DFT results

At the DFT-PBE level, Na2Au(100) [I4/mcm] (slab thickness = 11.1 Å) shows a mean nearest-neighbour (NN) spacing of 2.951 Å, a slab thickness between the outermost nuclei of 10.19 Å and a shortest nearest-neighbor distance of 2.835 Å.

According to DFT-PBE, beta-cobalt metal(001) (slab thickness = 8.7 Å) has a magnetization M of 1.7 μ_B/atom.

According to DFT-PBE, Al8P7As [R3m] has a cell length a of 3.912 Å and a lattice constant c of 76.68 Å.

At the SevenNet-0 (machine-learned potential) level, Rb2ClF [P4/mmm] (remark: doubtful: the cell and its end members may not have kept one structure) shows a RbF–RbCl mixing energy (Fm-3m endmembers as reference) of 85.22 meV atom⁻¹.

At the DFT (LDA) level, a neutral Cl-on-P antisite in Ba2PCl [R-3m] (28-atom cell) shows an average displacement of first-nearest-neighbor atoms away from the defect site of 0.114 Å and a greatest distance moved by any host atom of 0.114 Å.

At the DFT-PBEsol level, I_Br in RuIrBr6 [P-31m] (1 of 18 replaced) shows a density of electronic states g(E) within roughly 0.4 eV on either side of the Fermi level of 0.398 states/eV per atom.

According to DFT-PBEsol, Nb_Ti in titanium orthosilicate [C2] (1 of 6 replaced) has a substitutional energy of 2.7 eV.

According to r2SCAN+rVV10, PtNiSi2(010) [Pmc21] (slab thickness = 11.6 Å) has a surface energy of 2.5 J m⁻².

At the HSE06@PBE level, caesium chloride [Cmmm] (-3% biaxial strain in the (110) plane) shows a computed maximum gap around the Fermi energy of 6.364 eV and a computed energy separation between the highest filled and lowest empty states of 6.364 eV. When unstrained CsCl (CsCl type, Pm-3m) is measured, the band gap is 8.3 eV (mostly low-temperature values).

According to DFT-PBE, the (10-10) surface of LaY [R-3m] (5.3 Å film) has a density of electronic states g(E) within roughly 0.2 eV on either side of the Fermi level of 2.152 states/eV per atom.

At the PET-OMat-S (machine-learned potential) level, the (111) surface of L12 Fe3Pt [Pm-3m] (6.5 Å film) shows a surface energy of 2.0 J m⁻².

According to DFT-PBEsol, As_Ge (next to 4 Si) in SnSi2Ge3 [P3m1] (1 of 12 replaced) has a density of electronic states g(E) within roughly 0.4 eV on either side of the Fermi level of 0.165 states/eV per atom.

According to DFT (r2SCAN), PtCo2Si6 [Immm] has a density of electronic states g(E) within roughly 0.2 eV on either side of the Fermi level of 0.268 states/eV per atom.

According to DFT-PBE, SnGeO4 [I41md] has a cell length a of 6.617 Å and a lattice constant c of 6.150 Å.

According to DFT-PBEsol, AgInI2 [I4/mcm] has an elastic stiffness coefficient c33 of 35.60 GPa, an elastic stiffness coefficient c44 of 8.77 GPa, a highest Γ-point phonon frequency of the simulation cell of 138.0 cm⁻¹, a Voigt-Reuss-Hill Poisson ratio ν_VRH of 0.334, a longitudinal wave velocity of the polycrystalline aggregate of 2.375 km s⁻¹ and an aggregate shear-wave velocity VS of 1.187 km s⁻¹.

According to PET-OMat-S (machine-learned potential), AgLiSe [F-43m] has a bulk modulus B of 48 GPa.

At the DFT-PBEsol level, Y7TiN8 [Fmm2] (close dopant pair) (remark: doubtful) shows a pair interaction energy E_int (negative values indicate attraction) of 0.092 eV.

At the DFT-PBE level, the (110) surface of BN [F-43m] (5.1 Å film) shows a surface energy of 2.7 J m⁻².

At the DFT-PBE level, B1 rubidium hydride(110) (slab thickness = 16.8 Å) shows a computed energy band gap of 2.4 eV. As measured, bulk RbH (Fm-3m) has an optical gap of 4.91 eV (at an unstated temperature, by optical transmission).

At the rev-vdW-DF2 level, Hg substituting for Al in Ga2AlPAs2 [I-4m2] (1 in 5) shows a computed maximum gap around the Fermi energy of 0.948 eV and a computed energy separation between the highest filled and lowest empty states of 0.000 eV.

At the PBEsol0 level, BiSb3Se2S4 [Pm] (remark: doubtful: it includes the strain energy of another functional's geometry) shows a BiSb3Se6–BiSb3S6 mixing energy (Cm endmembers as reference) of -6.137 meV atom⁻¹.

According to DFT (r2SCAN), Al3In2GaN6 [P1] has an average electronic part of the relative permittivity of 5.364 and a directionally averaged long-wavelength refractive index of 2.316.

At the DFT-PBE level, a (110) slab of LiPd2Sn (thickness: approx. 9 Å) (remark: doubtful) shows a density of electronic states g(E) within roughly 0.2 eV on either side of the Fermi level of 0.341 states/eV per atom.

At the DFT-PBEsol level, a sheet of SnPb3O4 (remark: doubtful) shows a valence band maximum below the vacuum level of 5.0 eV.